Calculated properties

formula; space group; case; theory; remark; result; measured
MnAu2Ag; I-4m2; -; HSE; -; "density of states within about 0.2 eV of the Fermi level 0.284 states/eV per atom; spin polarisation near the Fermi level -16.71 %; largest spin moment on one atom 4.567 μB"; -
NbCo6Al5; Cmmm; neutral Co vacancy (next to 7 Al, 6 Co and 1 Nb), 36-atom cell; GGA-PBEsol; -; "density of states within about 0.4 eV of the Fermi level 0.584 states/eV per atom; spin polarisation near the Fermi level 11.36 %; net spin moment of the cell 3.237 μB; largest spin moment on one atom 0.406 μB"; -
NbW2ReSe8; Imm2; neutral F interstitial, 24-atom cell, from the pure elements; rev-vdW-DF2; doubtful: it includes the strain energy of another functional's geometry; formation energy -0.06 eV; -
Hf7ZrC2N2; C2; -; r²SCAN; -; formation energy -1.09 eV/atom; -
BaCa2MgSi2O8; P-3; Ga substituting for Si, 1 in 6; HSE; -; "calculated widest gap near the Fermi level 5.660 eV; calculated gap between filled and empty levels 0.844 eV; net spin moment of the cell 1 μB; largest spin moment on one atom 0.617 μB"; -
Sn6SiO8; I-4m2; Re substituting for Sn, 1 in 12; TASK; -; "net spin moment of the cell 1 μB; largest spin moment on one atom 1.012 μB"; -
Ca2MgS3; P-3m1; Zn_Mg, on 1 of 4 sublattice sites; r²SCAN+D3(BJ); doubtful: it includes the strain energy of another functional's geometry; substitution energy 2.27 eV; -
Ag3Cu; P4/nmm; (100) surface, 5.7 Å film; r²SCAN; -; density of states within about 0.2 eV of the Fermi level 0.276 states/eV per atom; -
L-Mg2NF; -; -; SevenNet-l3i5 (machine-learned potential); -; volume 11.3 Å³/atom; volume = 11.00 Å³/atom (diffraction)
Cd5ZnSeTe5; Cm; Sb_Te (site 1 of 5), on 1 of 15 sublattice sites; GAM; doubtful: it includes the strain energy of another functional's geometry; substitution energy 1.57 eV; -
CdBi2PbO6; R3; H_O (site 1 of 2), on 1 of 24 sublattice sites; HISS; doubtful: the cells may differ in a second way, such as a distortion that only some of them made, so their differences needn't come from the stated change; "calculated widest gap near the Fermi level 1.319 eV; calculated gap between filled and empty levels 1.319 eV"; -
Co2Pt2Ni3; R-3m; Fe_Ni (next to 6 Co and 6 Ni), 16.7% Fe substitution; r²SCAN; -; "lattice constant a 2.642 Å; lattice constant c 43.24 Å; mean distance from the doped site to its 12 nearest neighbours 2.535 Å; change in volume per atom 0.873 %"; -